DFT results

TaSe2 (tantalum diselenide) (Fmm2)
functional: optB88-vdW
volume: 23.2 Å³/atom
lab value: TaSe2 (P63/mmc): volume = 21.67 Å³/atom (diffraction)

MgHg2Zn2Te5 (F222)
functional: hybrid DFT (HSE06)
calculated band gap: 1.12 eV

Ac2O3 (actinium(III) oxide) (P-3m1), (0001) in-plane biaxial strain of -1%
functional: PET-OMat-S (machine-learned potential)
volume: 18.4 Å³/atom
lab value: unstrained Ac2O3 (P-3m1): volume = 18.16 Å³/atom (diffraction)

MoCo2Ti (I4/mmm), at 2.5 GPa
functional: MS0
density of states within about 0.2 eV of the Fermi level: 1.111 states/eV per atom
mean Fermi velocity: 3.376 10⁵ m/s

LuMn2Sn2 (I4/mmm), (100) in-plane biaxial strain of -1.5%
functional: DFT-PBEsol
remark: not the ground state
net magnetic moment: 0.00 μB/atom

YbCoIn5 (P4/mmm)
functional: SCAN+rVV10
remark: 4f levels left out
calculated band gap: 0.00 eV
lab value: band gap = 0 eV (a metal, no gap)

DyCu2Si2 (I4/mmm)
functional: PBEsol+SOC
remark: doubtful
density of states within about 0.2 eV of the Fermi level: 1.587 states/eV per atom

TaBi2 (Pnma)
functional: DFT (r2SCAN)
density: 13.37 g/cm³
mean distance to the nearest neighbour: 2.993 Å
lattice constant a: 8.024 Å
lattice constant b: 3.861 Å
lattice constant c: 9.605 Å
mean distance from the Ta site to its 9 nearest neighbours: 3.087 Å